DFT results

According to PBEsol+SOC, PbSi (space group F-43m) has a calculated band gap of 0.00 eV.
According to GW (G₀W₀@PBE), yttrium fluoride (space group Fm-3m) (on the lattice of BiF3) has a calculated band gap of 8.43 eV.
According to GGA-PBE, Re3Sb2S3 (space group P-62m) has a calculated band gap of 0.00 eV.
According to r²SCAN, BaSrRuTiO6 (space group P42/mmc) has a calculated band gap of 0.00 eV.
According to HSEsol, Tl2BiSbSe4 (space group C2/m) (+2% biaxial strain in the (010) plane, other dimensions held) (remark: doubtful: the gap is so narrow that the bands may be crossed or inverted) has a calculated band gap of 0.13 eV.
At the LDA+U level, Li3Os3PdO8 (space group R-3m) (remark: doubtful: differences from other cells or methods may come from unequal k-meshes, smearings or other settings) shows a calculated band gap of 0.00 eV.
According to HSE06@PBE, an atomically thin sheet of WMoO6 (+0.8% biaxial strain in its plane) has a calculated band gap of 2.99 eV.
At the GGA-PBEsol level, Fe6CoPt (space group P4/mmm) (+2% biaxial strain in the (001) plane) shows a calculated band gap of 0.00 eV.
At the GGA-PBEsol level, Bi3Se2S (space group P-3m1) shows a calculated band gap of 0.00 eV.
At the LAK level, TiCrRu2N4 (space group P3m1) (at 2.5 GPa) shows a calculated band gap of 0.00 eV.
At the HSE level, ScGa3Al2As6 (space group P3m1) shows a calculated band gap of 1.53 eV.
At the TPSS level, MnFe2Pd4Co5 (space group Pmm2) shows a calculated band gap of 0.00 eV.
In the lab, unstrained LaAlO3 (perovskite, R-3c) shows a band gap of 5.6 eV. At the LDA (VWN) level, rhombohedral LaAlO3 (space group R-3c) (-2% biaxial strain in the (0001) plane) shows a calculated band gap of 3.76 eV.
According to HSE06@PBE, β-zinc metaphosphate (+2% uniaxial strain along [100]) has a calculated band gap of 6.83 eV.
According to LDA, MoSeTe (space group P-6m2) (+3.6% biaxial strain in the (0001) plane, other dimensions held) (remark: doubtful: the gap is so narrow that the bands may be crossed or inverted) has a calculated band gap of 0.14 eV.
Experiment gives unstrained TiO2 (phase not stated) a band gap of 3.03 eV (0 K). According to PBEsol0, TiO2 (space group Pca21) (on the lattice of HfO2) has a calculated band gap of 4.06 eV.
According to GGA-PBE, Ge2Si3 (space group Cm) (at 1 GPa) has a calculated band gap of 0.49 eV.
In the lab, unstrained SiC (4H, P63mc) shows a band gap of 3.2 eV (scanning tunnelling spectroscopy). According to GW (G₀W₀@PBE), 4H-silicon carbide (space group P63mc) (-2.4% biaxial strain in the (0001) plane) has a calculated band gap of 2.92 eV.
Experiment gives unstrained GaAs (F-43m) a band gap of 1.43 eV (bulk). According to HSE06@PBE, zinc-blende gallium arsenide (space group F-43m) (+1% uniaxial strain along [111]) has a calculated band gap of 1.17 eV.
According to HSEsol, YCN (space group C2/m) has a calculated band gap of 1.57 eV.
At the GGA-PBE level, TiNbMoN3 (space group Imm2) shows a calculated band gap of 0.00 eV.
According to revPBE, an atomically thin sheet of MoReS4 has a calculated band gap of 0.00 eV.
According to HSE06@PBE, K2ClI (space group Amm2) has a calculated band gap of 4.89 eV.
At the LDA level, Sc2AlIn3N6 (space group C2/m) (+2.25% shear strain between [100] and [010]) shows a calculated band gap of 2.16 eV.